Calculated properties

HISS gives HfIrCoAl (I-4m2) a cell volume per atom of 14.9 Å³/atom.
DFT-r2SCAN gives Co7Pt (Immm, orthorhombic) a cell volume per atom of 11.6 Å³/atom.
r2SCAN+rVV10 predicts that CoTe2 (C2/m) has a cell volume per atom of 21.6 Å³/atom. In experiments on CoTe2 (Pnnm), the volume is 21.60 Å³/atom (diffraction).
SevenNet-l3i5 (machine-learned potential) predicts that CoNiPt2 (P-1) has a cell volume per atom of 13.4 Å³/atom.
SevenNet-l3i5 (machine-learned potential) predicts that Zr3O2 (R-3c, rhombohedral) has a cell volume per atom of 14.6 Å³/atom.
DFT-PBEsol predicts that PtNi3Al6 (P3m1, trigonal) has a cell volume per atom of 14.1 Å³/atom.
DFT-PBEsol predicts that Sn2Cd6TeSSe6 (Amm2, orthorhombic) has a cell volume per atom of 23.5 Å³/atom.
DFT-PBEsol predicts that FePt4Ni3 (I4/mmm, tetragonal) has a cell volume per atom of 13.0 Å³/atom.
SevenNet-l3i5 (machine-learned potential) predicts that Cu8Sn (I4/mmm) has a cell volume per atom of 13.0 Å³/atom.
PET-OMAD-S (machine-learned potential) gives Y3ZnGa3Ge2 (P-62m, hexagonal) a cell volume per atom of 19.5 Å³/atom.
r2SCAN+D3(BJ) predicts that HfTaPtS6 (Cm, monoclinic) has a cell volume per atom of 20.3 Å³/atom.
DFT-PBEsol gives Ti3VO8 (C222) a cell volume per atom of 11.2 Å³/atom.
DFT-PBEsol predicts that K4ThSe4 (P-1, triclinic) has a cell volume per atom of 36.1 Å³/atom.
DFT-r2SCAN predicts that Rb2AsSnH (P21/m, monoclinic) has a cell volume per atom of 31.8 Å³/atom.
vdW-DF-cx predicts that LiNb3O8 (P21/c, monoclinic) has a cell volume per atom of 11.4 Å³/atom. As measured, it has a volume of 11.39 Å³/atom (diffraction).
MACE-MPA-0 (machine-learned potential) gives Zn3Se2Te (P63mc, hexagonal) a cell volume per atom of 25.7 Å³/atom.
MACE-MPA-0+D3(BJ) (machine-learned potential) gives Na2ZnSnSSe3 (Cm, monoclinic) a cell volume per atom of 24.6 Å³/atom.
MS0 predicts that Mo3As2P (R32, rhombohedral) has a cell volume per atom of 15.3 Å³/atom.
DFT-PBEsol predicts that Hf4RuCo (P4/mmm, tetragonal) has a cell volume per atom of 17.6 Å³/atom.
MACE-MPA-0 (machine-learned potential) gives Ti4C2O (C2/m) a cell volume per atom of 11.5 Å³/atom.
DFT-PBEsol predicts that Sc6IrO12 (R-3, rhombohedral) has a cell volume per atom of 11.2 Å³/atom.
DFT-HSE06 predicts that MgZnSSe (Pm) has a cell volume per atom of 22.9 Å³/atom.
r2SCAN+rVV10 predicts that SnPb3Se4 (C2/m, monoclinic) has a cell volume per atom of 31.0 Å³/atom.
r2SCAN+D3(BJ) gives PoSbBr (P3m1, trigonal) a cell volume per atom of 33.8 Å³/atom.